Lattice constant c, by material and method

### L10 MnPd (P4/mmm)
| source | value | notes |
|---|---|---|
| DFT-PBE | 3.657 Å | calculated |
| DFT-r2SCAN | 3.558 Å | calculated |
| expt. | 3.585 Å | diffraction |

### ZrRuAs (P-62m)
| source | value | notes |
|---|---|---|
| DFT-r2SCAN | 3.921 Å | calculated |
| DFT-PBEsol | 3.89 Å | calculated |
| expt. | 3.891 Å | - |

### CaNiGeH (P4/nmm)
| source | value | notes |
|---|---|---|
| DFT-r2SCAN | 7.804 Å | calculated |
| DFT-PBEsol | 7.561 Å | calculated |
| expt. | 7.76 Å | diffraction |
| expt. | 7.765 Å | diffraction |
| expt. | 7.76 Å | powder diffraction |

### Cs5P5Se12 (P-4)
| source | value | notes |
|---|---|---|
| r2SCAN+D3 | 7.542 Å | calculated |
| DFT-PBEsol | 7.468 Å | calculated |
| PBE0 | 7.691 Å | calculated |
| DFT-PBE | 7.748 Å | calculated |
| r2SCAN-L | 7.607 Å | calculated |
| expt. | 7.546 Å | 292 K, diffraction |

### Na5CoSO2 (P4/mmm)
| source | value | notes |
|---|---|---|
| DFT-PBE | 8.03 Å | calculated |
| expt. | 8.056 Å | diffraction |

### CsTa3O6(SeO3)2 (P-3m1)
| source | value | notes |
|---|---|---|
| rVV10 | 10.43 Å | calculated |
| PBE0 | 10.86 Å | calculated |
| DFT-HSE06 | 10.87 Å | calculated |
| DFT-r2SCAN | 10.66 Å | calculated |
| DFT-PBE | 11 Å | calculated |
| expt. | 10.571 Å | 293 K, diffraction |

### RbBC4N4 (I41/a)
| source | value | notes |
|---|---|---|
| DFT-r2SCAN | 14.63 Å | calculated |
| expt. | 14.82 Å | X-ray diffraction |

### hexagonal YH3O3 (P63/m)
| source | value | notes |
|---|---|---|
| DFT-r2SCAN | 3.53 Å | calculated |
| DFT-PBEsol | 3.49 Å | calculated |
| DFT-PBE | 3.539 Å | calculated |
| DFT-HSE06 | 3.516 Å | calculated |
| expt. | 3.53 Å | Y(OH)3 type |
| expt. | 3.547 Å | hexagonal |

### YAuSn (P63mc)
| source | value | notes |
|---|---|---|
| DFT-r2SCAN | 7.482 Å | calculated |
| DFT-PBE | 7.465 Å | calculated |
| DFT-PBEsol | 7.334 Å | calculated |
| expt. | 7.373 Å | diffraction |

### Ca2NI (R-3m)
| source | value | notes |
|---|---|---|
| DFT-PBEsol | 21.64 Å | calculated |
| expt. | 21.795 Å | - |

### BaBi2O6 (P-31m)
| source | value | notes |
|---|---|---|
| DFT-r2SCAN | 5.772 Å | calculated |
| DFT-HSE06 | 5.785 Å | calculated |
| expt. | 5.738 Å | synchrotron powder XRD |
| expt. | 5.789 Å | powder XRD |
| expt. | 5.785 Å | powder, diffraction |

### USb2 (P4/nmm)
| source | value | notes |
|---|---|---|
| DFT-PBEsol | 8.509 Å | calculated |
| expt. | 8.759 Å | Cu2Sb type |
| expt. | 8.76 Å | tetragonal anti-Cu2Sb type, 300 K, powder X-ray diffraction |
| expt. | 8.758 Å | - |